DFT results

Calculations on BaCoS2O8 (C2/m) with r²SCAN yield a lattice constant a of 8.201 Å, a lattice constant b of 5.233 Å, a lattice constant c of 7.747 Å, a density of 3.893 g/cm³, a mean distance to the nearest neighbour of 1.623 Å and a β of the conventional cell of 94.75 °.

Calculations on CaPbTi2O6 (Amm2) with HSE06 yield a lattice constant a of 3.725 Å, a lattice constant b of 7.521 Å and a lattice constant c of 9.192 Å.

With r²SCAN+rVV10, we obtain for Mo2STe3 (C2/m) a lattice constant a of 28.48 Å, a lattice constant b of 3.443 Å, a lattice constant c of 5.952 Å, a density of 7.009 g/cm³, a mean distance to the nearest neighbour of 2.563 Å and a β of the conventional cell of 99.93 °.

Calculations on a Ta-on-Ti substitution in TiAl7 (P2/m) (1 in 4) with r²SCAN yield a lattice constant a of 4.926 Å, a lattice constant b of 2.859 Å, a lattice constant c of 9.216 Å, a mean distance from the doped site to its 12 nearest neighbours of 2.831 Å and a change in volume per atom of 0.164 %.

Calculations on YPSe4 (P-1) with r²SCAN+D3(BJ) yield a lattice constant a of 6.673 Å, a lattice constant b of 6.860 Å, a lattice constant c of 7.130 Å, a density of 4.480 g/cm³, a mean distance to the nearest neighbour of 2.305 Å and a mean spacing of the layers of 7.107 Å.

With r²SCAN, we obtain for a Zn-on-Ga substitution (site 1 of 3) in Ga3Al5P7As (R3m) (1 in 9) a lattice constant a of 3.885 Å, a lattice constant c of 76.07 Å, a mean distance from the doped site to its 4 nearest neighbours of 2.372 Å and a change in volume per atom of -0.089 %.

With PBEsol, we obtain for a Cd-on-Cu substitution (4-fold site) in Cu5ZnO8 (I-4m2) (1 in 10) a lattice constant a of 5.879 Å, a lattice constant c of 8.365 Å, a mean distance from the doped site to its 4 nearest neighbours of 2.116 Å and a change in volume per atom of 3.502 %.

With HSE06, we obtain for Cs6Li9SBr14 (Cm) a lattice constant a of 15.61 Å, a lattice constant b of 13.54 Å and a lattice constant c of 10.07 Å.

With r²SCAN, we obtain for a Zr-on-Nb substitution in Nb2Cu3Al (P6_3/mmc) (1 in 12) a lattice constant a of 4.972 Å, a lattice constant c of 7.955 Å, a mean distance from the doped site to its 16 nearest neighbours of 2.950 Å and a change in volume per atom of 0.932 %.

Calculations on NbW2Si6 (I4/mmm) with r²SCAN yield a lattice constant a of 3.227 Å, a lattice constant c of 23.82 Å, a density of 8.420 g/cm³, a mean distance to the nearest neighbour of 2.619 Å and a shortest distance between two atoms of 2.603 Å.

Calculations on Ti substituting for Al (site 3 of 5) in InAl5Sb6 (Pm) (1 in 10) with r²SCAN yield a lattice constant a of 7.655 Å, a lattice constant b of 4.436 Å, a lattice constant c of 10.81 Å, a mean distance from the doped site to its 4 nearest neighbours of 2.737 Å and a change in volume per atom of 0.879 %.

Calculations on CeScSi (I4/mmm) with PBEsol yield a lattice constant a of 4.173 Å, a lattice constant c of 15.57 Å, a density of 5.222 g/cm³, a mean distance to the nearest neighbour of 2.914 Å and a shortest distance between two atoms of 2.837 Å. When it is measured, a = 4.3, c = 15.8 Å (single crystal, single-crystal X-ray photographs).

With r²SCAN, we obtain for YScPd2Ga2 (P-3m1) a lattice constant a of 4.415 Å, a lattice constant c of 6.626 Å, a density of 7.217 g/cm³, a mean distance to the nearest neighbour of 2.713 Å and a shortest distance between two atoms of 2.549 Å.

Calculations on a Bi-on-Ge substitution in Sc3GeS2 (P-3m1) (1 in 4) with r²SCAN yield a lattice constant a of 3.787 Å, a lattice constant c of 9.332 Å, a mean distance from the doped site to its 6 nearest neighbours of 2.835 Å and a change in volume per atom of 2.167 %.

With r²SCAN, we obtain for RuRhAlSi (F-43m) a lattice constant a of 5.881 Å.

With r²SCAN, we obtain for MgCd3S3Se (P3m1) a lattice constant a of 4.171 Å and a lattice constant c of 13.58 Å.

Calculations on a Zn-on-Ni substitution in Y2NiGe3 (P6/mmm) (1 in 4) with r²SCAN yield a lattice constant a of 8.181 Å, a lattice constant c of 4.095 Å, a mean distance from the doped site to its 3 nearest neighbours of 2.358 Å and a change in volume per atom of 0.989 %.

With HSE06, we obtain for a Ru-on-Mg substitution in wolframite-type magnesium molybdate (1 in 4) a lattice constant a of 4.673 Å, a lattice constant b of 5.698 Å, a lattice constant c of 4.876 Å, a mean distance from the doped site to its 6 nearest neighbours of 2.063 Å and a change in volume per atom of -0.305 %.

Calculations on a Zn-on-In substitution in InAl2C (P6_3/mmc) (1 in 8) with r²SCAN yield a lattice constant a of 3.114 Å, a lattice constant c of 13.90 Å, a mean distance from the doped site to its 12 nearest neighbours of 3.050 Å and a change in volume per atom of -1.272 %.

With r²SCAN, we obtain for Ir substituting for Rh (next to 1 Mn, 5 Rh and 8 Ti) in Ti4MnRh3 (P4/mmm) (1 in 12) a lattice constant a of 2.984 Å, a lattice constant c of 12.81 Å, a mean distance from the doped site to its 14 nearest neighbours of 2.838 Å and a change in volume per atom of 0.117 %.

Calculations on a Li-on-Si substitution in CsCl-type ruthenium monosilicide (1 in 16) with r²SCAN yield a lattice constant a of 2.907 Å, a mean distance from the doped site to its 8 nearest neighbours of 2.578 Å and a change in volume per atom of -0.667 %.

Calculations on an As-on-Te substitution in Ag3VTe4 (P-43m) (1 in 16) with r²SCAN yield a lattice constant a of 6.384 Å, a mean distance from the doped site to its 4 nearest neighbours of 2.489 Å and a change in volume per atom of -1.156 %.

With r²SCAN+D3(BJ), we obtain for a Br-on-Te substitution (site 2 of 5) in Pt4S3Te5 (P3m1) (1 in 20) a lattice constant a of 3.871 Å, a lattice constant c of 20.58 Å, a mean distance from the doped site to its 3 nearest neighbours of 2.753 Å and a change in volume per atom of 0.059 %.

With r²SCAN, we obtain for an As-on-Se substitution in Cu3PSe4 (copper selenophosphate) (P-43m) (1 in 16) a lattice constant a of 5.470 Å, a mean distance from the doped site to its 4 nearest neighbours of 2.324 Å and a change in volume per atom of -0.208 %.